1. AlGa4InO12Sc2 in C2, +2% [100] uniaxial strain: r²SCAN volume 11.5 Å³/atom
2. LiScSe2 in P3m1: HSE06 volume 22.4 Å³/atom
3. AuC2GeW4 in P-6m2: HISS volume 13.4 Å³/atom
4. TiTa2SnS8 in P2/m: r2SCAN+D3(BJ) volume 20.6 Å³/atom
5. L12 Co3V, biaxial ε_∥ = +1.6%, (001) plane: PET-OMat-S (machine-learned potential) volume 11.0 Å³/atom; vs observed: unstrained Co3V (P6/mmm): volume 11.21 Å³/atom (diffraction)
6. MnRh in Pm-3m, spins parallel: LDA volume 13.0 Å³/atom; vs observed: MnRh (Pm-3m): volume 14.10 Å³/atom (diffraction)
7. Al5As4Sb in Imm2, biaxial ε_∥ = +1.2%, (001) plane: PBEsol volume 24.4 Å³/atom
8. Ti8W in I4/mmm: HSEsol volume 16.6 Å³/atom
9. C12H12CrO6 in R3, pressurized to 0.5 GPa: r2SCAN+rVV10 volume 9.2 Å³/atom; vs observed: C12H12CrO6 (R3) at ambient pressure: volume 10.30 Å³/atom (293 K, diffraction)
10. Fe7Ni2 in P-31m: r²SCAN volume 11.8 Å³/atom
11. MgPb3S2SeTe in I4mm: PBEsol volume 27.1 Å³/atom
12. ScTa2Sn4 in I4/mmm: r2SCAN+D3(BJ)-ATM volume 21.5 Å³/atom
13. AsHf2Mg2Sb in Cmcm, biaxial ε_∥ = +0.5%, (001) plane: HSE06 volume 21.8 Å³/atom
14. TiPt2S2Se4 in Cm: LDA volume 19.4 Å³/atom
15. Ba3GeO in Pm-3m: PBEsol volume 30.4 Å³/atom
16. BaScB2O6 in R-3: r²SCAN volume 13.1 Å³/atom
17. RbFeF6 in R-3m, spins parallel: WC volume 16.0 Å³/atom
18. In2MgN4Si in I-42m: SevenNet-0 (machine-learned potential) volume 13.4 Å³/atom
19. α-GeSe in Pnma, at 2 GPa: r2SCAN+rVV10 volume 22.3 Å³/atom; vs observed: GeSe (Pnma) at ambient pressure: volume 22.57 Å³/atom (diffraction)
20. AgCa2Cl6Li in R3, biaxial ε_∥ = -1%, (0001) plane: PBEsol volume 23.5 Å³/atom
21. TiRh4ZnCdAl in P4mm, +2% uniaxial strain along [001]: r²SCAN volume 14.4 Å³/atom
22. Mn4N (tetramanganese nitride) in Pm-3m, -1.6% [111] uniaxial strain: PBEsol (remark: doubtful) volume 10.0 Å³/atom; vs observed: unstrained Mn4N (Pm-3m): volume 11.57 Å³/atom (diffraction)
23. Al3Mo13 in Amm2: PBEsol volume 15.2 Å³/atom
24. Ag2NiS4Sn in I-4: PET-OMat-S (machine-learned potential) volume 22.5 Å³/atom